formula & symmetry & system & method & remark & result & observed \\
\hline
ordered Hf0.6Zr0.4N & Immm & +1% (100) biaxial strain & r2SCAN & - & average DOS within approximately ±0.2 eV of the Fermi level 0.297 states/eV per atom; E_strained − E_unstrained 3.572 meV/atom; avg. in-plane stress (+ = tension) 5.205 GPa & - \\
GaYO3 (gallium yttrium oxide) & R-3c & keeping the GaInO3 lattice & r2SCAN & - & hole effective mass (harmonic mean over directions) 1.633 m0 & - \\
ordered Hg0.5Cd0.5S0.75Se0.25 & P3m1 & -0.5% (11-20) biaxial strain & r2SCAN & - & lattice parameter a 4.216 Å; lattice parameter c 13.72 Å; mass per unit volume 6.264 g cm⁻³; mean distance to the closest neighbouring atom 2.570 Å; shortest bond length from S to its first coordination sphere 2.554 Å; largest S–ligand distance in the first coordination shell 2.579 Å & - \\
antifluorite Li2S & Fm-3m & +2.4% biaxial strain in the (110) plane & PBE & - & volume per atom 16.0 Å³ per atom & unstrained Li2S (Fm-3m): volume = 15.62 Å³/atom (diffraction) \\
hexagonal LaCl3 & P63/m & biaxially strained by +3.6% in the (0001) plane, cell otherwise fixed & PBE & - & static relative permittivity 11.7 & unstrained LaCl3 (hexagonal, P63/m): static permittivity = 8.45 (single crystal, in the basal plane, 293 K, IR reststrahlen reflection fit) \\
β-Ge3N4 & - & input structure in space group P63/m & PBEsol & - & volume per atom 12.6 Å³ per atom & - \\
AuCu3-type Sn3Th & - & -1% (001) biaxial strain & r2SCAN & - & calculated bandgap energy 0.00 eV & unstrained Sn3Th (L1_2, Pm-3m): band gap = 0 eV (a metal, no gap) \\
ordered Cd0.5Hg0.5S & R3m & - & PBEsol & - & volume per atom 25.2 Å³ per atom & - \\
YBa2Cu3O7 & Pmmm & -1.5% biaxial strain in the (010) plane & LDA & - & average DOS within approximately ±0.4 eV of the Fermi level 0.351 states/eV per atom & - \\
MoAl3 & I4/mmm & - & RPBE & - & volume per atom 15.3 Å³ per atom & MoAl3 (Cm): volume = 15.11 Å³/atom (diffraction) \\
ZnBe3O3S & Pm & - & AM05 & - & volume per atom 10.0 Å³ per atom & - \\
ordered Mg0.25Cd0.5Zn0.25Se & Amm2 & uniaxial [100] strain of -1.2% & r2SCAN & - & calculated minimum direct band gap 1.565 eV & - \\
Al2GaAsSb2 & Imm2 & pressurized to 1.5 GPa & PBEsol & without LO-TO splitting & ω_max(Γ) 358 1/cm & - \\
CaNi4O8 (calcium nickel oxide) & R-3m & -2.4% (0001) biaxial strain & CHGNet 0.3.0 (machine-learned potential) & - & volume per atom 11.8 Å³ per atom & - \\
Mn2GaAl2Ge & P4mm & -0.8% biaxial strain in the (001) plane & PBE & - & (001) out-of-plane strain 0.419 % & - \\
Ba2SrTi3O9 (barium strontium titanium oxide) & P-3m1 & uniaxial [11-20] strain of -2% & PBE & - & mean lateral strain ε_lat 0.475 % & - \\
WMoS2Se2 & P-6m2 & +2% biaxial strain in the (0001) plane & PBEsol & - & calculated minimum direct band gap 0.426 eV & WMoS2Se2 (alloy, P63/mmc): optical gap = 1.74 eV (nanostructure, UV-Vis absorbance) \\
Ti2TaNbO8 & Pm & +1.6% biaxial strain in the (100) plane & PBEsol & doubtful & average DOS within approximately ±0.4 eV of the Fermi level 0.493 states/eV per atom & - \\
BaCdF4 (barium cadmium fluoride) & R-3m & - & revPBE+D3(BJ) & - & elastic modulus C33 104.7 GPa; elastic modulus C44 29.08 GPa & - \\
Zr3SiO8 & Immm & - & MACE-MPA-0 (machine-learned potential) & - & volume per atom 11.9 Å³ per atom & - \\
ordered Mg0.5Zn0.5Lu2Pd & R-3m & +2.4% (0001) biaxial strain & MACE-MPA-0 (machine-learned potential) & - & E_strained − E_unstrained 9.513 meV/atom; avg. in-plane stress (+ = tension) 2.874 GPa & - \\
WC-type VN & P-6m2 & +2% uniaxial strain along [1-100] & WC & - & average DOS within approximately ±0.2 eV of the Fermi level 0.153 states/eV per atom & - \\
Ag2S (silver sulfide) & Cmcm & - & PBEsol & doubtful & static relative permittivity 14.0 & Ag2S (P21/c): static permittivity = 10 (300 K) \\
ordered ZnS0.5Se0.5 & R3m & - & HSE06@PBE & - & calculated bandgap energy 2.38 eV & - \\